First-principles data

Calculations on Ni₃W [I4/mmm, no. 139] (under 5 GPa) with r2SCAN meta-GGA yield a DOS within ~0.2 eV of E_F of 0.631 states/eV per atom and a mean magnitude of the group velocity on the Fermi surface of 3.321 10⁵ m/s.
With r2SCAN meta-GGA, we obtain for ordered YIn₁.₅Ga₁.₅P₄ [P3m1, no. 156] a density of 4.083 g cm⁻³, a mean distance to the closest neighbouring atom of 2.484 Å, an a of 4.083 Å, a c lattice constant of 27.58 Å and an average distance from the P site to its 4 nearest neighbors of 2.534 Å.
With PET-OMAD-S (machine-learned potential), we obtain for AgCu₃K₄ [Pmm2, no. 25] a θ_D from elastic constants of 151.1 K.
Measurements on MgS (Fm-3m) find a volume of 17.61 Å³/atom (diffraction). Calculations on B4 magnesium sulfide with DFT (PBEsol) yield a mean atomic volume of 22.5 A^3/atom.
With PET-OMat-S (machine-learned potential), we obtain for RuCoNbSi₂ [I4̄m2, no. 119] (with the lattice vectors of NbCoNiSi₂) a frequency of the lowest Γ-point optical mode (negative values denote imaginary frequencies) of 145.4 cm⁻¹.
Calculations on In₄NP₂Bi [P3m1, no. 156] with TM yield a mean atomic volume of 25.2 A^3/atom.
Calculations on AgPd₂Sc [P4/mmm, no. 123] (with the lattice vectors of ScPd₂Cu) with MS2 yield a DOS within ~0.2 eV of E_F of 0.160 states/eV per atom and a mean magnitude of the group velocity on the Fermi surface of 4.220 10⁵ m/s.
Calculations on TiCrSi₃C₅ [P3m1, no. 156] with HSE06 hybrid DFT yield a largest single-site spin moment (m_max) of 2.108 Bohr magnetons.
With r2SCAN0, we obtain for SeOF2 [Pca21] (at 2 GPa) a calculated smallest direct gap of 6.287 eV.
Calculations on PbMgCs₂Te₄ [I4̄2m, no. 121] with DD-r2SCANH yield a calculated band gap of 1.35 eV.
With PET-MAD-S 1.6 (machine-learned potential), we obtain for GaAl₂Ag₃Sc₃Li₃ [Imm2, no. 44] a mean atomic volume of 17.0 A^3/atom.
Calculations on FeW [Cmmm, no. 65] with PBEsol+DMFT yield a max. long-lived d moment (PM state) of 0.517 Bohr magnetons, a largest instantaneous d-electron local moment of 1.876 Bohr magnetons and a quasiparticle mass renormalisation of 1.458.